First-principles data

Ba2TiGe2O8 (Cmm2) / PBE+D3 / formation energy: -2.5 eV atom⁻¹
orthorhombic dinickel silicide / AM05 / formation energy: -0.7 eV atom⁻¹ [lab value: formation enthalpy = -33.5 kcal/mol (298 K, listed as formation energy)]
reedmergnerite (NaSi3BO8) / HSEsol / formation energy: -2.8 eV atom⁻¹
rock-salt europium monoselenide (Fm-3m) / r²SCAN+D3 / formation energy: -2.4 eV atom⁻¹ [lab value: formation enthalpy = -392.5 kJ/mol]
Mg48Si34O85(OH)62 (Pm) / HSE06+D3 / formation energy: -2.4 eV atom⁻¹ [lab value: formation enthalpy = -70905 kJ/mol (antigorite, 298 K, natural sample B, slight iron content, drop solution calorimetry)]
B2 MgAg (Pm-3m) / HSE06+D3 / formation energy: -0.3 eV atom⁻¹ [lab value: formation enthalpy = -36.9 kJ/mol (273 K, tin solution calorimetry)]
dodecacalcium hepta-aluminate (Ca12Al14O33) (I-4) / HSEsol / formation energy: -3.2 eV atom⁻¹ [lab value: Ca12Al14O33 (I-43d): formation enthalpy = -19374 kJ/mol (298 K)]
PrPt (Pnma) / OFR2 / formation energy: -1.2 eV atom⁻¹ [lab value: PrPt (Cmcm): formation enthalpy = -206.9 kJ/mol (298 K, high temperature calorimetry)]
bismuth tetrathiophosphate (BiPS4) (Ibca) / vdW-DF-cx / formation energy: -0.3 eV atom⁻¹
monoclinic sodium metathioantimonite (C2/c) / vdW-DF2 / formation energy: -0.8 eV atom⁻¹
copper indium ditelluride (CuInTe2) (I-42d) / r²SCAN+D4 / formation energy: -0.3 eV atom⁻¹ [lab value: formation enthalpy = -107.1 kJ/mol]
Y5Sn3 (P6_3/mcm) / PBE0 / formation energy: -0.9 eV atom⁻¹ [lab value: formation enthalpy = -582.4 kJ/mol (calorimetry)]
diaspore (aluminium oxide hydroxide) (Pnma) / PBE / formation energy: -2.3 eV atom⁻¹ [lab value: formation enthalpy = -1000 kJ/mol (evaluated fit to measured solubilities and phase equilibria)]
Cs2ZnGe3S8 (P2_1/c) / r2SCAN (remark: it relaxed far from the starting structure) / formation energy: -0.9 eV atom⁻¹
Bi2Ge3O9 (P63/m) / r2SCAN / formation energy: -1.6 eV atom⁻¹
FeGe(OH)6 (P1) / LAK / formation energy: -1.3 eV atom⁻¹
atokite (Pd3Sn) / rVV10 / formation energy: -0.5 eV atom⁻¹
orthorhombic barium dibromide / r²SCAN0 / formation energy: -2.7 eV atom⁻¹ [lab value: formation enthalpy = -757.7 kJ/mol (orthorhombic, 298 K)]
ErPt3 (Pm-3m) / vdW-DF-cx / formation energy: -1.1 eV atom⁻¹ [lab value: formation enthalpy = -370 kJ/mol (give or take 0.019, by direct synthesis calorimetry)]
C15 GdRh2 / MACE-MPA-0 (a learned potential that was trained on PBE), at its own relaxed structure and not DFT's / formation energy: -0.7 eV atom⁻¹ [lab value: formation enthalpy = -196.2 kJ/mol (powder, direct synthesis calorimetry)]
zirconium silicon sulfide (ZrSiS) (P4/nmm) / vdW-DF2 / formation energy: -1.1 eV atom⁻¹
Heusler Pd2MnSn / LAK / formation energy: -0.4 eV atom⁻¹
rhombohedral silver tantalate (R3c) / vdW-DF3-opt2 / formation energy: -2.2 eV atom⁻¹
K2EuSiSe5 (P21/c) / PBE0 / formation energy: -1.2 eV atom⁻¹